Calculated properties

When La3MnP3Se [R3m] is calculated with r2SCAN meta-GGA, the calculated band gap E<sub>g</sub> is 0.49 eV.
When Ca<sub>2</sub>La<sub>2</sub>N<sub>3</sub>I [R-3m, no. 166] is calculated with HSE06 hybrid DFT, the calculated band gap E<sub>g</sub> is 1.71 eV.
When Y<sub>2</sub>NiReO<sub>6</sub> [P2<sub>1</sub>/c, no. 14] is calculated with r2SCAN meta-GGA, the formation energy from the elements is -2.65 eV atom⁻¹.
When CsI [Fm-3m, no. 225] is calculated with a fit to the RPA's screening (on r2SCAN's bands), the inverse screening length is 1.11 Å⁻¹.
We ran r2SCAN meta-GGA on Ba<sub>3</sub>Si<sub>4</sub>H<sub>2</sub> [P4<sub>2</sub>/mnm, no. 136] and found that its volume per atom is 25.3 A^3/atom.
We ran GGA-PBE on Pd8PtAs [C2/m] and found that its formation energy from the elements is -0.13 eV atom⁻¹.
When Sr<sub>2</sub>H<sub>3</sub>Cl [P-3m1, no. 164] is calculated with r2SCAN+rVV10, the volume per atom is 16.6 A^3/atom.
When Mg2TaO3(BO3) [Cmcm] is calculated with DD-r2SCANH with spin-orbit coupling, the DD-r²SCANH E<sub>g</sub>(min. direct) − E<sub>g</sub>(fundamental) is 0.00 eV.
When 2H-PbI<sub>2</sub> is calculated with vdW-DF-cx, the calculated monolayer E<sub>g</sub>,dir − E<sub>g</sub> is 0.35 eV, the monolayer ionization potential is 6.37 eV, the vacuum level difference across the freestanding monolayer is 0.00 eV, the calculated E<sub>g</sub>(monolayer) − E<sub>g</sub>(bulk) is 0.40 eV and the net magnetic moment per unit area of a freestanding monolayer is 0 μB per nm².
When MgTa<sub>2</sub>B<sub>6</sub> [R-3m, no. 166] is calculated with GGA-PBE, the magnetic moment is 0.00 μ_B/atom.
Experimentally, Zn2P2S6 (C2/m) has a band gap of 3.4 eV. When Zn<sub>2</sub>P<sub>2</sub>S<sub>6</sub> [P-1, no. 2] is calculated with HSE06 hybrid DFT, the calculated band gap E<sub>g</sub> is 3.77 eV.
Experimentally, KVO3 (Pbcm) has a band gap of 3.1 eV (powder, 295 K, diffuse reflectance). We ran G0W0 with the Bethe-Salpeter equation (from r2SCAN) on KVO<sub>3</sub> [Pbcm, no. 57] and found that its calculated G0W0+BSE optical gap is 3.47 eV, its G0W0-BSE energy of the first direct exciton is 3.47 eV and its calculated binding energy of the exciton associated with the optical gap is 2.09 eV.